Calculations on K2PtBr4 in P4/mmm (-2% biaxial strain in the (001) plane) with PET-MAD-S 1.6 (machine-learned potential) yield an E_strain of 3.292 meV/atom and an average in-plane stress (tensile positive) of -0.807 GPa.
With DFT (PBE), we obtain for Lu in P63/mmc a lowest ω_opt(Γ) (< 0 if imaginary) of 69.35 cm^-1.
With r2SCAN meta-GGA, we obtain for TiMoC in I-4m2 (on the lattice of VMoC) an out-of-plane (c-axis) ρλ product of 17.02 10⁻¹⁶ Ω m².
With DFT (PBEsol), we obtain for ScAlRh2 in No. 123 an average volume per atom of 14.6 Å^3/atom.
Calculations on TiCu2In in No. 225 (on the lattice of TiCu2Al) with DFT (PBEsol) yield a density of electronic states g(E) within roughly 0.2 eV on either side of the Fermi level of 0.426 states/eV per atom, an average Fermi velocity of 4.898 10⁵ m/s, a G_VRH of 73.22 GPa, a Young's modulus (Voigt–Reuss–Hill average) of 197.1 GPa, a second-order elastic constant C11 of 254.6 GPa and a second-order elastic constant C12 of 192.8 GPa.
Experimentally, unstrained K2PdC2 (P-3m1) has a = 5.109 Å (295 K, synchrotron powder diffraction). With DFT (PBEsol), we obtain for K2PdC2 in No. 164 (+1% uniaxial strain along [0001]) a lattice parameter a of 5.082 Å, a lattice parameter c of 5.277 Å, a crystal density of 2.935 g/cm^3, a mean nearest-neighbour distance of 2.103 Å, a minimum first-shell distance around Pd of 2.001 Å and a distance from palladium to the furthest atom in its first coordination sphere of 2.001 Å.
Calculations on NaLi5Sb2 in P3m1 with DFT (PBEsol) yield a v_L (polycrystal) of 4.297 km/s, a speed of sound (shear waves, polycrystal) of 2.638 km/s and a Θ_D (elastic) of 314.8 K.
With GW (G0W0 from PBE), we obtain for Be2C in Fm-3m (+1.5% biaxial strain in the (001) plane) a calculated energy band gap of 1.72 eV.